{"compound": "CSe2", "space_group": "P42/mnm", "system": "under 3 GPa", "method": "CHGNet 0.3.0+D3(BJ) (machine-learned potential)", "average volume per atom [Å^3/atom]": 23}
{"compound": "AgSbTe2", "space_group": "Amm2", "method": "OFR2", "average volume per atom [Å^3/atom]": 27, "measured": "AgSbTe2 (P4/mmm): volume 27.91 Å³/atom (293 K, diffraction)"}
{"compound": "Co4PdCu intermetallic", "space_group": "P-6", "method": "DFT (LDA)", "average volume per atom [Å^3/atom]": 11}
{"compound": "zeta′-Au5Sn", "method": "DFT (PBEsol)", "average volume per atom [Å^3/atom]": 18, "measured": "volume 17.88 Å³/atom (diffraction)"}
{"compound": "Pb3HgTe4", "space_group": "P4/mmm", "system": "at 8 GPa", "method": "SCAN", "average volume per atom [Å^3/atom]": 28}
{"compound": "calcium bismuth oxide CaBiO3", "space_group": "R-3", "method": "DFT (r2SCAN)", "average volume per atom [Å^3/atom]": 15}
{"compound": "C16H4Br4N4", "space_group": "P-1", "system": "under biaxial strain of +1.2% in the (100) plane", "method": "r²SCAN+D4", "average volume per atom [Å^3/atom]": 14}
{"compound": "SrCu3Ge4O12", "space_group": "Im-3", "method": "hybrid DFT (HSE06)", "average volume per atom [Å^3/atom]": 10}
{"compound": "strontium tin oxide SrSnO3", "space_group": "Imma", "system": "+2.4% [010] uniaxial strain", "method": "rigid-ion Morse (force field)", "average volume per atom [Å^3/atom]": 14, "measured": "unstrained SrSnO3 (Pnma): volume 13.07 Å³/atom (diffraction)"}
{"compound": "ordered Ga0.5Al0.5Te", "space_group": "P-6m2", "method": "DFT (LDA)", "average volume per atom [Å^3/atom]": 29}
{"compound": "PtAu4Cu3 intermetallic", "space_group": "Pmmm", "method": "PET-OMat-S (machine-learned potential)", "average volume per atom [Å^3/atom]": 15}
{"compound": "Sn2Ge2SeSTe2", "space_group": "Pm", "system": "at 2 GPa", "method": "hybrid DFT (HSE06)", "average volume per atom [Å^3/atom]": 26}